| crystal | symmetry | system | method | result | measured |
|---|---|---|---|---|---|
| NiCuDyGe2 | I-4m2 | uniaxial [100] strain of -4.5% | rMS-RPBEl | net spin moment 1.0 μ_B/atom | - |
| Na2AgCl3 | P-3m1 | using the KNa2Cl3 cell parameters | AK13 | calculated bandgap energy 5.0 eV | - |
| GaRbP | C2/m | - | r2SCAN | calculated bandgap energy 0.8 eV | - |
| ReNb2S3Se3 | Cm | - | HSEsol | calculated bandgap energy 0.0 eV | - |
| ordered Pd5Se0.5S3.5 | P1 | - | PBEsol | mean atomic volume 17 Å³ per atom | - |
| Ir3Si2 | P-3m1 | - | r2SCAN | electronic density of states near the Fermi level (within about 0.2 eV) 0.194 states/eV per atom | - |
| monoclinic cadmium metasilicate | - | uniaxial [010] strain of +1% | PBEsol | mean atomic volume 13 Å³ per atom | unstrained CdSiO3 (P21/c): volume 12.62 Å³/atom (293 K, diffraction) |
| ZnN | F-43m | - | WC | electronic density of states near the Fermi level (within about 0.2 eV) 0.765 states/eV per atom; mean carrier speed at the Fermi energy 4.591 10⁵ m/s | - |
| FeGe2F6 | P-1 | - | rev-vdW-DF2 | largest atomic spin magnetic moment 3.646 μB | - |
| W5Ti4 | I4/mmm | uniaxial ε_[100] = +3.6%, ε⊥ = 0 | r2SCAN | mean nearest-neighbour (NN) spacing 2.724 angstrom; minimum distance from W to its nearest neighbors 2.707 angstrom; first-shell W bond distance (max.) 3.163 angstrom | - |
| B2 TiNi | - | - | LDA | electronic density of states near the Fermi level (within about 0.2 eV) 1.349 states/eV per atom; mean carrier speed at the Fermi energy 3.543 10⁵ m/s | - |
| Ga4Ni2HfLu | Amm2 | - | PBEsol | mean atomic volume 15 Å³ per atom | - |